At the hybrid DFT (HSE06) level, CsTlO (space group C2/m) shows a computed least direct gap of 2.63 eV.
At the DFT (PBE) level, GaIrLa (space group P4/nmm) shows a volume of 22.8 Å³ per atom.
According to DFT (r2SCAN), Ti4SiB (space group P4/nbm) has a volume of 14.0 Å³ per atom.
According to LAK, BeLiP (space group P6<sub>3</sub>mc) has a volume of 12.0 Å³ per atom. In the lab, BeLiP (P4/nmm) shows a volume of 13.15 Å³/atom (diffraction).
According to r2SCAN+rVV10, CsCuLaSe<sub>3</sub> (space group Cmcm) (without spin polarization) has a density of 5.12 g/cm³, a cohesive energy of 4.26 eV/atom and a states at Fermi level of 1.069 per eV per atom.
At the DFT (r2SCAN) level, Gd<sub>2</sub>Si<sub>2</sub>Zn (space group P4/mbm) shows a largest atomic moment of 7.13 μB, a magnetisation of 0.00 T, a size of the spin polarisation at Fermi level of 0.0 % and a lead of parallel spins over the best other order of -21.9 meV per magnetic atom.
According to r2SCAN+U, Fe<sub>2</sub>LiNaO<sub>4</sub> (space group Cm) has a volume of 9.8 Å³ per atom.
At the r2SCAN+rVV10 level, VFeSb (space group F-43m) shows a shear modulus of 52 GPa and a Young's modulus of 126 GPa.
At the a learned potential, on a structure that the potential relaxed and DFT didn't level, Fe<sub>4</sub>O<sub>11</sub>Sm<sub>3</sub>Sr (space group P1) shows a volume by a learned potential, on a structure that it relaxed and DFT didn't of 12.16 Å³ per atom, a formation energy by a learned potential, on a structure that it relaxed and DFT didn't of -2.668 eV per atom and an energy above rivals by a learned potential, on a structure that it relaxed and DFT didn't of 74 meV per atom.
At the hybrid DFT (HSE06) level, Cs2TlBiCl6 (space group Fm-3m) shows a computed least direct gap of 2.68 eV.
According to r2SCAN+rVV10, K3BP2 (space group R-3m) has a net magnetic moment of 0.00 μB per atom.
At the r2SCAN+D4 level, Br<sub>2</sub>S<sub>3</sub>Te<sub>2</sub> (space group C2) shows a density of 4.02 g/cm³.